Simulation summary

Q: What does HSE give for Cs2IBr in R-3m, rhombohedral?
A: The net spin moment is 0.00 μ_B/atom.

Task: estimate the r²SCAN+U result for IrNiSr2O6 in R-3, rhombohedral.
Answer: maximum local magnetic moment 1.69 μB, volume magnetization μ_0M 0.00 T and energy by which FM order is favored over the best competing order -12 meV per magnetic atom

Task: estimate the r²SCAN+rVV10 result for MnCuK2Cl6 in P4/m, tetragonal.
Answer: theoretical density 2.99 g cm⁻³, atomisation energy per atom 3.42 eV per atom and Fermi-level density of states 0.164 per eV per atom

Task: estimate the r²SCANh result for LuCu2ScO4 in P-3m1.
Answer: calculated direct band gap 3.53 eV and theoretical density 6.29 g cm⁻³

Task: estimate the GGA-PBE result for Ga5V11 in I422, tetragonal.
Answer: G-modulus 42 GPa and Young's modulus 117 GPa

Q: What does r²SCAN give for MgSO4 in P21/c?
A: The V/N is 11.7 Å³ per atom.
As measured, MgSO4 (Pnma) has a volume of 11.35 Å³/atom (diffraction).

Q: What does r²SCAN+rVV10 give for Tl2Mg3C4N8 in C2/m, monoclinic?
A: The theoretical density is 4.66 g cm⁻³, the energy relative to competing phases is 38 meV per atom and the atomisation energy per atom is 5.20 eV per atom.

Q: What does DD-r²SCANH with spin-orbit coupling give for BaB2O3F2 in P31m, trigonal?
A: The offset of the lowest direct gap above the band gap computed with DD-r²SCANH is 0.08 eV.

Task: estimate the HSE result for vanadinite (V3Pb5O12Cl).
Answer: calculated band gap 3.79 eV
In the lab, it shows a band gap of 2.99 eV (powder, diffuse reflectance).

Task: estimate the r²SCAN+rVV10 result for Zn4KAs3 in R3m, rhombohedral.
Answer: net spin moment 0.00 μ_B/atom

Task: estimate the r²SCAN result for FeThAsN in P4/nmm, tetragonal.
Answer: theoretical density 8.63 g cm⁻³, energy relative to competing phases -109 meV per atom and atomisation energy per atom 5.82 eV per atom

Task: estimate the r²SCAN+rVV10 result for ReO2Cl3 in P-1, triclinic.
Answer: theoretical density 4.21 g cm⁻³, energy relative to competing phases 10 meV per atom and atomisation energy per atom 4.10 eV per atom

Q: What does HSE give for LiFeO4 in P42/n, tetragonal?
A: The maximum local magnetic moment is 3.69 μB, the volume magnetization μ_0M is 0.00 T and the energy by which FM order is favored over the best competing order is -77 meV per magnetic atom.

Q: What does r²SCAN+rVV10 give for BePbF4 in P21/m, monoclinic?
A: The enthalpy of formation is -3.07 eV per atom.

Task: estimate the a learned potential, harmonic, on a structure that the potential relaxed and DFT didn't result for GdLiO2 in Pnma, orthorhombic.
Answer: lowest Γ-point optical phonon frequency from a machine-learned potential (negative if imaginary) 55 cm^-1, ML-potential frequency of the top Gamma-point phonon excluding the LO shift 654 cm^-1, lowest phonon frequency at cell-doubling wavevectors from a machine-learning potential (negative if imaginary) 36 cm^-1, largest imaginary phonon frequency from a machine-learning potential (given as negative, 0 if none) 0 cm^-1, highest phonon wavenumber calculated with a machine-learning force field 668 cm^-1 and ⟨ω_ph⟩ (ML potential) 326 cm^-1

Task: estimate the r²SCAN+rVV10 result for PtCaTeO6 in P312, trigonal.
Answer: net spin moment 0.00 μ_B/atom